Simulation summary

## CsRbNaSb (space group P3̄m1)
HSE06 results
calculated minimum vertical gap between the valence and conduction bands: 0.98 eV
calculated band gap with SOC: 0.80 eV
calculated smallest direct gap including spin–orbit coupling (SOC): 0.80 eV

## BaBi₄O₆Cl₂ (space group I4/mmm)
HSE06 results
calculated minimum vertical gap between the valence and conduction bands: 1.03 eV
calculated band gap with SOC: 0.31 eV
calculated smallest direct gap including spin–orbit coupling (SOC): 0.86 eV

## beta-Cu₂HgI₄ (space group I4̄2m)
HSE06 results
calculated minimum vertical gap between the valence and conduction bands: 1.78 eV
calculated band gap with SOC: 1.53 eV
calculated smallest direct gap including spin–orbit coupling (SOC): 1.53 eV
expt.: Cu2HgI4 (I-42m): band gap 1.96 eV (film, optical measurement)

## CuSO₄ (space group P4̄2c)
HSE06 results
calculated minimum vertical gap between the valence and conduction bands: 3.37 eV

## CrOF (space group Cmcm)
HSE06 results
calculated minimum vertical gap between the valence and conduction bands: 4.10 eV

## RbK₂SnSb₃ (space group Cm)
HSE06 results
calculated minimum vertical gap between the valence and conduction bands: 0.17 eV
calculated band gap with SOC: 0.11 eV
calculated smallest direct gap including spin–orbit coupling (SOC): 0.11 eV

## SrCu₂GeS₄ (space group C2)
HSE06 results
calculated minimum vertical gap between the valence and conduction bands: 2.07 eV
calculated band gap with SOC: 2.07 eV
expt.: SrCu2GeS4 (trigonal): band gap 2.8 eV

## BaRh2O6 (space group P-31m)
HSE06 results
calculated minimum vertical gap between the valence and conduction bands: 1.43 eV

## Eu₂SiTe₂S₂ (space group P2₁/m)
HSE06 results
calculated minimum vertical gap between the valence and conduction bands: 1.33 eV

## C₈H₉FN₆O (space group P1̄)
r2SCAN+rVV10 results
calculated minimum vertical gap between the valence and conduction bands: 3.30 eV

## SrV(PO₄)₂ (space group C2/m)
GW (G0W0@r2SCAN) results
calculated minimum vertical gap between the valence and conduction bands: 2.59 eV
calculated band gap with SOC: 2.53 eV
quasiparticle renormalization factor Z at the VBM: 0.70
quasiparticle residue at the bottom of the conduction band: 0.69

## NpPuO₆ (space group P1̄)
r2SCAN+rVV10 results
calculated minimum vertical gap between the valence and conduction bands: 0.70 eV
calculated band gap with SOC: 0.55 eV

## Gd₂Cl₃ (space group C2/m)
HSE06 results
calculated minimum vertical gap between the valence and conduction bands: 1.28 eV
expt.: band gap 0.85 eV (electrical measurements)

## Sr₂MgReN₄ (space group P2₁/m)
HSE06 results
calculated minimum vertical gap between the valence and conduction bands: 0.81 eV

## DyPN2 (space group Pmmn)
HSE06 results
remark: 4f levels left out
calculated minimum vertical gap between the valence and conduction bands: 2.93 eV

## PuHCl (space group R3̄m)
HSE06 results
calculated minimum vertical gap between the valence and conduction bands: 1.56 eV

## YBiTeO6 (space group P-31c)
HSE06 results
calculated minimum vertical gap between the valence and conduction bands: 3.46 eV
calculated band gap with SOC: 3.02 eV
calculated smallest direct gap including spin–orbit coupling (SOC): 3.02 eV

## PN2H (space group P2/c)
HSE06 results
calculated minimum vertical gap between the valence and conduction bands: 6.43 eV
calculated band gap with SOC: 6.42 eV

## Ag₆W₃O₈(TeO₃)₄ (space group C2/c)
HSE06 results
calculated minimum vertical gap between the valence and conduction bands: 3.92 eV
calculated band gap with SOC: 3.79 eV
calculated smallest direct gap including spin–orbit coupling (SOC): 3.83 eV

## C₄H₁₀I₃NOPb (space group P2₁2₁2₁)
HSE06 results
calculated minimum vertical gap between the valence and conduction bands: 4.11 eV
calculated band gap with SOC: 3.06 eV
calculated smallest direct gap including spin–orbit coupling (SOC): 3.19 eV

## Na₃Y(PO₄)₂ (space group C2/m)
r2SCAN results
calculated minimum vertical gap between the valence and conduction bands: 5.61 eV

## KMnPuSe₃ (space group Cmcm)
r2SCAN+rVV10 results
calculated minimum vertical gap between the valence and conduction bands: 0.83 eV
calculated band gap with SOC: 0.64 eV

## Cm₃Si₆N₁₁ (space group P4bm)
r2SCAN results
calculated minimum vertical gap between the valence and conduction bands: 2.78 eV

## NaAgSnBr₄ (space group Imma)
r2SCAN+rVV10 results
calculated minimum vertical gap between the valence and conduction bands: 2.68 eV
calculated band gap with SOC: 2.49 eV

## Ba₆ThO₈ (space group Fm3̄m)
HSE06 results
calculated minimum vertical gap between the valence and conduction bands: 4.09 eV
calculated band gap with SOC: 3.86 eV
calculated smallest direct gap including spin–orbit coupling (SOC): 3.86 eV

## RbEu₂Br₅ (space group I4/mcm)
HSE06 results
calculated minimum vertical gap between the valence and conduction bands: 3.27 eV

## BaPdF₅ (space group C2/c)
HSE06 results
calculated minimum vertical gap between the valence and conduction bands: 3.00 eV

## NiAs2O4 (space group P42/mbc)
HSE06 results
calculated minimum vertical gap between the valence and conduction bands: 4.20 eV

## bixbyite-type Fe₂O₃
HSE06 results
calculated minimum vertical gap between the valence and conduction bands: 3.09 eV
expt.: Fe2O3 (corundum, R-3c): smallest direct gap 2.58 eV (photoelectrochemical spectral response)

## BaCa₂V₂O₈ (space group R3̄)
GW (G0W0@r2SCAN) results
calculated minimum vertical gap between the valence and conduction bands: 6.23 eV
quasiparticle renormalization factor Z at the VBM: 0.75
quasiparticle residue at the bottom of the conduction band: 0.75
calculated band gap with SOC: 6.15 eV
calculated smallest direct gap including spin–orbit coupling (SOC): 6.23 eV

## In2Se5 (space group C2/c)
HSE06 results
calculated minimum vertical gap between the valence and conduction bands: 1.90 eV
calculated band gap with SOC: 1.83 eV

## La₃Tc₂O₁₀ (space group C2/m)
HSE06 results
calculated minimum vertical gap between the valence and conduction bands: 1.15 eV